Simulation summary

GGA-PBEsol gives the (100) surface of β-tin-type InSb (I-4m2) (14.5 Å film) a WF of 4.35 eV. Measurements on InSb (F-43m) find a work function of 4.77 eV (300 K, photoelectric emission). GGA-PBEsol predicts that the (010) surface of AlNbO4 (Pnc2) (6.9 Å film) has an IP of 7.56 eV. GGA-PBE predicts that Al1 Ga1 O3 (R-3) has a V/N of 9.4 Å³/atom. DFT-LDA predicts that I incorporated on the S sublattice (site 3 of 3) in S3 Se1 W2 (P3m1) (substituted fraction x = 1/12) (remark: doubtful: it includes the strain energy of another functional's geometry) has a substitution energy E_sub of 2.30 eV. GGA-PBEsol gives a neutral B vacancy (site 3 of 4) in B4 Mo1 W1 (P-3m1) (calculated in a cell of 48 atoms) an average outward displacement of the defect's nearest neighbors of 0.006 Å and a maximum change in position of a host atom of 0.055 Å. GGA-PBEsol gives a neutral Ta vacancy in K2 Nb1 O6 Ta1 (Fm-3m) (40-atom supercell, elemental reference states) a formation energy E_f of 17.84 eV. PET-OMat-S (machine-learned potential) predicts that the (010) surface of Y2Sc3N5 (Immm) (9.3 Å film) has a surface energy per unit area of 1.01 J m⁻². DFT-LDA gives Ge3 Si8 Sn1 (C2) (remark: doubtful: it relaxed to a cell whose proportions differ from the given one's by over 8%) a hole effective mass m_h* harmonically averaged over directions of 0.163 m_0 and a ΔE_mix vs. I-4m2 GeSi2 and I-4m2 SnSi2 of 9.190 meV atom⁻¹. RPBE gives a (11-20)-oriented surface of Mg1 Se2 Zn1 (R3m) (slab thickness = 8.2 Å) an IP of 5.89 eV. revPBE predicts that a (010)-oriented surface of Ge1 Si1 W1 (Pmmn) (slab thickness = 4.0 Å) (remark: doubtful: it includes the strain energy of another functional's geometry) has a surface energy per unit area of 1.73 J m⁻². GGA-PBE gives a (110)-oriented surface of Br1 I1 K2 (P4/mmm) (slab thickness = 14.8 Å) an electron affinity χ of 1.96 eV. rev-vdW-DF2 gives Fe incorporated on the Hf sublattice in Hf1 S4 Sn1 (P-3m1) (substituted fraction x = 1/4) a substitution energy E_sub of 5.02 eV. PET-OMAD-S (machine-learned potential) predicts that the (100) surface of Sc4InN5 (C2/m) (9.2 Å film) has a surface energy per unit area of 3.22 J m⁻². GGA-PBEsol gives a neutral Yb-on-Tl antisite in S1 Se1 Tl1 Yb1 (R3m) (calculated in a cell of 28 atoms) an average outward displacement of the defect's nearest neighbors of -0.180 Å and a maximum change in position of a host atom of 0.195 Å. HSE06@PBE gives a sheet of alpha-tin selenide (1 monolayer) (remark: doubtful: the k-points may have missed a band edge, or a crossing of bands) a calculated band-gap energy of 1.46 eV. In experiments on SnSe (alpha phase, Pnma), the band gap is 1.4 eV (few layers, film, 6 layers, 4.2 K, scanning tunneling spectroscopy). GGA-PBE predicts that 4H-germanium has a unit cell dimension a of 4.068 Å, a unit-cell parameter c of 13.32 Å, a volumetric mass density of 5.052 g/cm³, a mean nearest-neighbor separation of 2.489 Å and a minimum pair distance r_min (H atoms omitted) of 2.485 Å. As measured, it has a = 3.99, c = 13.107 Å (4-layer polytype, powder X-ray diffraction refinement). As measured, Ge (diamond, Fd-3m) has a density of 5.32 g/cm³ (298 K).